DFT results

## trigonal Ag2CuAl3 (space group P3m1, trigonal)
MACE-MPA-0 (machine-learned potential) results
volume: 15.9 Å³/atom

## tetragonal TiWCo4Ag2 (space group P-4m2, tetragonal)
DFT-HSE06 results
volume: 12.8 Å³/atom

## trigonal Be3Zn3Se5Te (space group P3m1, trigonal)
DFT-HSE06 results
volume: 21.0 Å³/atom

## tetragonal Zr5Ru4In (space group P4/mmm, tetragonal), uniaxial [100] strain of +1.2%
mBEEF results
volume: 18.2 Å³/atom

## zinc-blende GaSb (space group F-43m)
PET-MAD-S 1.6 (machine-learned potential) results
volume: 28.9 Å³/atom

## Pb3Ge2SSe4 (space group R3m)
DFT-r2SCAN results
volume: 26.4 Å³/atom

## tetragonal Pd7In (space group I4/mmm, tetragonal)
MACE-MPA-0 (machine-learned potential) results
volume: 16.0 Å³/atom

## tetragonal GaAl4P2As3 (space group I-4m2, tetragonal)
SG4 results
volume: 21.7 Å³/atom

## NbRu2Al (space group Fm-3m)
DFT-PBEsol results
volume: 14.4 Å³/atom
experimental value: volume 14.43 Å³/atom (diffraction)

## trigonal Al6N4PAs (space group P3m1, trigonal)
optB88-vdW results
volume: 14.0 Å³/atom

## tetragonal MgCo2B2 (space group I4/mmm, tetragonal)
DFT-r2SCAN results
volume: 9.6 Å³/atom

## monoclinic Sr2ScInTe4 (space group P2/m, monoclinic)
PET-OMat-S (machine-learned potential) results
volume: 34.1 Å³/atom